Calculations on a sheet of TiSSe with r²SCAN yield a N(E) within ~0.2 eV of E<sub>F</sub> of 0.202 states/eV per atom.
Calculations on simple cubic Sb (input structure in space group R-3m) with rev-vdW-DF2 yield a calculated E<sub>gap</sub> of 0.00 eV. As measured, Sb (amorphous) has a band gap of 0.1 eV.
Calculations on ordered Sn<sub>0.5</sub>Si<sub>0.5</sub>C (P6<sub>3</sub>mc) with PBE+D3 yield a formation energy from the elements of 0.47 eV/atom.
Calculations on S<sub>3</sub>W (Pm-3m) (+4.5% (001) biaxial strain) with optB88-vdW (remark: doubtful) yield a lowest zone-center optical phonon frequency (negative if imaginary) of -151.8 cm⁻¹.
With PBEsol, we obtain for a 2D form of NbTe<sub>4</sub>W (biaxial in-plane strain ε = +4%) a mean NN distance of 2.746 angstrom, a height difference Δz between the highest and lowest atoms of 3.682 angstrom, a min. Te–1NN distance of 2.724 angstrom and a maximum first-shell bond length around tellurium of 2.826 angstrom.
Calculations on a sheet of GeBi2Te4 (+1% biaxial strain in its plane) with PET-OMAD-S (machine-learned potential) yield a lowest zone-center optical phonon frequency (negative if imaginary) of 29.32 cm⁻¹.
Calculations on Al<sub>2</sub>AsGa<sub>2</sub>N<sub>3</sub> (Cm) (+1% (010) biaxial strain) with PET-MAD-S 1.6 (machine-learned potential) yield an average volume per atom of 13.5 A^3/atom.
With PBE, we obtain for CuIrLa<sub>2</sub>Sb<sub>4</sub> (P-4m2) (remark: doubtful: it includes the strain energy of another functional's geometry) a formation energy from the elements of -0.66 eV/atom.
Calculations on hexagonal diamond Si with PBE (remark: doubtful: it includes the strain energy of another functional's geometry) yield an energy per atom referenced to the Ia-3 structure of -147.0 meV atom⁻¹.
With PBEsol, we obtain for CoCuGe<sub>2</sub> (Pnnm) (in the IrCuGe<sub>2</sub> lattice) a mean NN distance of 2.481 angstrom and a Co-site bond length averaged over the 8 nearest neighbours of 2.512 angstrom.
Calculations on HfO<sub>4</sub>Si (Cmmm) (-2.4% (100) biaxial strain) with HSE06@PBE yield a calculated E<sub>gap</sub> of 3.59 eV. Experiment gives unstrained HfO4Si (amorphous) a band gap of 6.0 eV.
Calculations on L12 NiPt3 (Pm-3m) (-3.6% biaxial strain in the (110) plane) with PBE+rVV10L yield a total magnetic moment per atom of 0.00 μB per atom.
Calculations on CaF2 (Pnma) (-2% uniaxial strain along [010]) with r²SCAN yield a maximum first-shell bond length around calcium of 2.425 angstrom and a mean strain normal to the load axis of 0.515 %.
Calculations on GdAgOSe (I41md) with PBEsol yield a total magnetic moment per atom of 1.75 μB per atom.
With PBE, we obtain for monoclinic O<sub>3</sub>W (P2<sub>1</sub>/c) (uniaxial strain ε = -1.6% along [100]) (remark: doubtful) a m<sub>h</sub>* (harmonic average over directions) of 1.882 m0.
With AIREBO (force field), we obtain for cubic diamond (C) (-2% (001) biaxial strain) a total energy per atom referenced to zero strain of 17.78 meV atom⁻¹ and a mean biaxial stress (tension positive) of -26.20 GPa.
Calculations on F<sub>4</sub>Pb (I4/mmm) with PBE+D3(BJ) (remark: without LO-TO splitting) yield a top zone-centre optical mode of 572 cm⁻¹.
Calculations on CrTe2 (Pa-3) (spins ferromagnetic) with PBEsol yield a total magnetic moment per atom of 0.76 μB per atom. In experiments on CrTe2 (P-3m1), the saturation moment per atom is 0.5667 μB.
With PBE, we obtain for CsKCr4As4 (C2/m) (at 2 GPa) an average volume per atom of 20.3 A^3/atom.
Calculations on CoNiPt<sub>2</sub> (P3m1) (+1.5% (0001) biaxial strain) with PBEsol yield a N(E) within ~0.2 eV of E<sub>F</sub> of 1.178 states/eV per atom, a Fermi-surface average of v<sub>F</sub> of 3.068 10⁵ m/s, a spin polarization around the Fermi energy of -64.68 %, a maximum site-projected spin moment of 1.942 μ_B, a total energy per atom referenced to zero strain of 8.015 meV atom⁻¹ and a mean biaxial stress (tension positive) of 6.273 GPa.
Calculations on zinc-blende CdTe (F-43m) with GLLB-SC yield a m<sub>h</sub>* (harmonic average over directions) of 0.193 m0. When CdTe (F-43m) is measured, the hole mass is 0.72 mₑ (of the heavy hole).
Calculations on Cu2AlGaO4 (Imm2) (-0.5% biaxial strain in the (001) plane) with LDA yield an average electron effective mass of 0.55 m0.
With PBEsol, we obtain for Fe (I4/mmm) (-3.6% (110) biaxial strain) a total magnetic moment per atom of 0.00 μB per atom. As measured, Fe (bct, I4/mmm) has a saturation moment per atom of 2.2 μB (40 K, 0.8 nm film on MgO(001), Au capped, polarised neutron reflection).
With rigid-ion Morse (force field), we obtain for cubic BaO<sub>3</sub>Ti ((001)-plane biaxial strain: +2%, cell clamped out of plane) a total energy per atom referenced to zero strain of 10.68 meV atom⁻¹ and a mean biaxial stress (tension positive) of 6.321 GPa.